Simulation summary

Calculations on sulvanite Cu3NbS4 [P-43m] with DFT (PBE) yield a bulk modulus of 41 GPa.

As measured, CdS (F-43m) has a highest zone-centre phonon of 246 cm⁻¹ (film, 4.1 nm, 100 K, in situ resonant Raman). Calculations on CdS [P63mc] (on the lattice of CdSe) with DFT (PBEsol) (remark: without LO-TO splitting) yield a highest zone-center phonon frequency of 251 cm⁻¹.

Calculations on MgCd5S6 [P31m] (+3% uniaxial strain along [0001], other dimensions held) with DFT (r2SCAN) yield a mean distance to the nearest neighbour of 2.529 Å, a shortest distance from Mg to its first shell of neighbours of 2.472 Å and a longest distance from Mg to its first shell of neighbours of 2.488 Å.

Calculations on hexagonal AuAg3In2 [P-6m2] (at 4 GPa) with DFT (PBEsol) yield a density of states within about 0.2 eV of the Fermi level of 0.219 states/eV per atom.

With DFT (PBEsol), we obtain for rhombohedral Zr4NbN5 [R-3m] a volume of 11.5 Å³ per atom.

With DFT (PBEsol), we obtain for an isolated sheet of GeSe (+3% in-plane biaxial strain) an energy relative to the unstrained cell of 14.04 meV/atom and a mean in-plane stress, positive in tension of 1.695 N/m.

Calculations on trigonal HfMoSe4 [P-3m1] ((0001)-plane biaxial strain: +1.5%) with DFT-LDA yield a density of states within about 0.4 eV of the Fermi level of 0.196 states/eV per atom.

Calculations on monoclinic Ta3VO10 [Pm] (under biaxial strain of +1.5% in the (100) plane, other dimensions fixed) with PET-MAD-S 1.6 (machine-learned potential) yield an energy relative to the unstrained cell of 8.319 meV/atom and a mean in-plane stress, positive in tension of 6.479 GPa.

With DFT (r2SCAN), we obtain for SnCd2Se2Te [P3m1] (at 4.5 GPa) a density of states within about 0.2 eV of the Fermi level of 0.127 states/eV per atom.

With WC, we obtain for orthorhombic ordered Hf0.5Ti0.5Ge [Pmma] (uniaxially strained by -1.2% along [001]) a density of states within about 0.2 eV of the Fermi level of 0.487 states/eV per atom.

Experiment gives SiO2 (C2/c) a volume of 12.67 Å³/atom (298 K, diffraction). Calculations on moganite (SiO2) [C2/c] with DFT (PBEsol) yield a volume of 13.0 Å³ per atom.

Calculations on monoclinic HfPtNi2Si4 [Pm] with DFT (PBEsol) yield a formation energy of -0.56 eV per atom.

When Ni (Fm-3m) is measured, the volume is 10.94 Å³/atom (293 K, diffraction). With DFT-LDA, we obtain for Ni a volume of 10.1 Å³ per atom.

With MACE-MPA-0 (machine-learned potential), we obtain for cubic MoGe [P213] a volume of 15.7 Å³ per atom.

Calculations on trigonal ordered In0.5Ga0.5P [P3m1] (uniaxially strained by +2% along [11-20]) with DFT (PBEsol) yield an energy relative to the unstrained cell of 2.832 meV/atom and a uniaxial stress, positive in tension of 1.992 GPa.

With PET-OMat-S (machine-learned potential), we obtain for cubic BaTiO3 [Pm-3m] (-3.6% uniaxial strain along [110]) an energy relative to the unstrained cell of 15.07 meV/atom and a uniaxial stress, positive in tension of -10.45 GPa.

With DFT (PBEsol), we obtain for tetragonal Na2Ni2CS [P4mm] a volume of 17.1 Å³ per atom.

Calculations on trigonal SiZrCrN3 [P3m1] with DFT (PBE) yield a density of 6.123 g/cm³, a mean distance to the nearest neighbour of 2.014 Å, a lattice constant a of 2.920 Å, a lattice constant c of 7.837 Å and a mean distance from the Si site to its 6 nearest neighbours of 1.966 Å.

With PBE+D3(BJ), we obtain for orthorhombic PdAsSe [Immm] a computed band gap of 0.00 eV.

With DFT-LDA, we obtain for Sc3B5N8 [P3m1] (on the lattice of Al3B5N8) a density of states within about 0.4 eV of the Fermi level of 0.262 states/eV per atom.

Experiment gives unstrained InN (P63mc) a volume of 15.39 Å³/atom (diffraction). With PBE+D3, we obtain for InN ((0001)-plane biaxial strain: +3%) a volume of 16.7 Å³ per atom.

Calculations on an isolated sheet of BiSbS3 with DFT (PBEsol) (remark: doubtful) yield an ionization potential of 6.22 eV.

With DFT (PBE), we obtain for monoclinic Na6Sn2S7 [C2/c] ((100)-plane biaxial strain: -1.5%) (remark: doubtful: the k-points may have missed a band edge, or a crossing of bands) a computed band gap of 2.04 eV.

Experiment gives Ge (diamond structure, Fd-3m) a bulk modulus of 77 GPa (single crystal). With DFT (PBE), we obtain for hexagonal-diamond Ge [P63/mmc] a bulk modulus of 59 GPa.

Calculations on orthorhombic PtPdSi2 [Pmn21] ((010)-plane biaxial strain: +2%) with DFT-LDA yield a volume of 14.9 Å³ per atom.

Calculations on orthorhombic MnFe2Ni9 [Cmmm] with DFT (PBEsol) yield a density of states within about 0.4 eV of the Fermi level of 0.834 states/eV per atom, a spin polarisation near the Fermi level of -33.95 % and a largest spin moment on one atom of 3.225 μB.

Calculations on hexagonal La2O3 [P-3m1] (under biaxial strain of +1.5% in the (10-10) plane, other dimensions fixed) with r2SCAN+D4 yield an energy relative to the unstrained cell of 5.209 meV/atom and a mean in-plane stress, positive in tension of 3.672 GPa.

With revPBE, we obtain for hexagonal SrFCl [P63/mmc] a computed smallest direct gap of 5.756 eV.

Calculations on monoclinic SnSSe [C2/m] with PBE+D3(BJ) yield a bulk modulus of 34 GPa.

When FeAs (westerveldite, Pnma) is measured, the formation enthalpy is -43.51 kJ/mol (298.15 K). With AM05, we obtain for cubic FeAs [F-43m] (remark: doubtful: it includes the strain energy of another functional's geometry) a formation energy of 0.51 eV per atom.

Calculations on orthorhombic Li2AgAlN2 [Pmn21] (at 12 GPa) with PBE0@PBE yield a computed band gap of 1.88 eV.

When SiC (phase not stated) is measured, the Debye temperature is 1200 K (298 K). With MEAM (force field), we obtain for 2H-SiC (from an initial WZ structure) an elastic Debye temperature of 1018 K.